| Compound | Symmetry | observed | Method | Result |
|---|---|---|---|---|
| monoclinic MgSn$_{5}$Te$_{6}$ | C2/m | - | HSE | calculated least direct gap 0.58 eV; calculated band gap with spin-orbit coupling 0.32 eV; calculated least direct gap with spin-orbit coupling 0.37 eV |
| monoclinic K$_{3}$La$_{2}$ScSe$_{6}$ | C2/m | - | HSE | calculated least direct gap 3.09 eV; calculated band gap with spin-orbit coupling 2.61 eV; calculated least direct gap with spin-orbit coupling 3.07 eV |
| tetragonal LiCd$_{2}$GaSe$_{4}$ | I$\bar{4}$ | - | HSE | calculated least direct gap 2.29 eV; calculated band gap with spin-orbit coupling 2.15 eV; calculated least direct gap with spin-orbit coupling 2.15 eV |
| LaHSe | P63/mmc | - | HSE | calculated least direct gap 2.92 eV; calculated band gap with spin-orbit coupling 2.91 eV |
| monoclinic Na$_{2}$UPu$_{2}$Se$_{6}$ | C2/m | - | HSE | calculated least direct gap 1.86 eV |
| rhombohedral Sr$_{3}$LaMn$_{2}$Ti$_{2}$O$_{12}$ | R$\bar{3}$m | - | HSE | calculated least direct gap 1.97 eV |
| tetragonal BaCuSF | P4/nmm | band gap = 3.2 eV (optical measurement), optical gap = 3.2 eV (at about 300 K) | HSE | calculated least direct gap 2.76 eV; calculated band gap with spin-orbit coupling 2.74 eV |
| Na2FeU2(C2O4)6·4H2O | P-1 | - | HSE | calculated least direct gap 2.74 eV |
| monoclinic K$_{2}$TaBr$_{2}$Cl$_{4}$ | C2/m | - | HSE | calculated least direct gap 1.47 eV |
| monoclinic FeAsO$_{2}$Cl | P2$_{1}$/m | - | HSE | calculated least direct gap 3.63 eV |
| BaHf(AsO4)2 | C2/m | - | HSE | calculated least direct gap 6.16 eV; calculated band gap with spin-orbit coupling 6.11 eV; calculated least direct gap with spin-orbit coupling 6.16 eV |
| monoclinic Cs$_{3}$La$_{2}$YO$_{6}$ | C2/m | - | r²SCAN | calculated least direct gap 3.10 eV |
| hexagonal LaHTe | P$\bar{6}$m2 | - | HSE | calculated least direct gap 2.89 eV; calculated band gap with spin-orbit coupling 2.33 eV; calculated least direct gap with spin-orbit coupling 2.68 eV |
| K2Cd(SeCN)4·2H2O | C2/c | - | HSE | calculated least direct gap 4.00 eV; calculated band gap with spin-orbit coupling 3.99 eV |
| triclinic Ag$_{5}$Br$_{2}$F$_{5}$ | P$\bar{1}$ | - | HSE | calculated least direct gap 0.55 eV |
| rhombohedral Ba$_{4}$Ru$_{3}$TaO$_{12}$ | R$\bar{3}$m | - | r²SCAN | calculated least direct gap 0.31 eV; calculated band gap with spin-orbit coupling 0.17 eV |
| orthorhombic Sb(TeO$_{3}$)Cl | Pnma | - | HSE | calculated least direct gap 4.56 eV; calculated band gap with spin-orbit coupling 4.42 eV; calculated least direct gap with spin-orbit coupling 4.48 eV |
| monoclinic Hg$_{2}$Mo$_{2}$O$_{7}$ | P2/c | - | HSE | calculated least direct gap 3.36 eV; calculated band gap with spin-orbit coupling 3.17 eV; calculated least direct gap with spin-orbit coupling 3.36 eV |
| tetragonal Ba$_{2}$CrWO$_{6}$ | I4/mmm | - | HSE | calculated least direct gap 2.23 eV; calculated band gap with spin-orbit coupling 1.69 eV |
| stillwellite-type CaBPO$_{5}$ | - | - | HSE | calculated least direct gap 7.38 eV; calculated band gap with spin-orbit coupling 7.38 eV |
| orthorhombic CaMg$_{2}$TcN$_{4}$ | Pmn2$_{1}$ | - | HSE | calculated least direct gap 1.35 eV |
| trigonal Fr$_{2}$NaCrH$_{6}$ | P$\bar{3}$m1 | - | HSE | calculated least direct gap 4.72 eV; calculated band gap with spin-orbit coupling 4.71 eV |
| monoclinic PdP$_{2}$O$_{7}$ | P2$_{1}$/c | - | HSE | calculated least direct gap 2.62 eV; calculated band gap with spin-orbit coupling 2.63 eV |
| C14H18O6 | P-1 | - | HSE | calculated least direct gap 4.27 eV; calculated band gap with spin-orbit coupling 4.25 eV |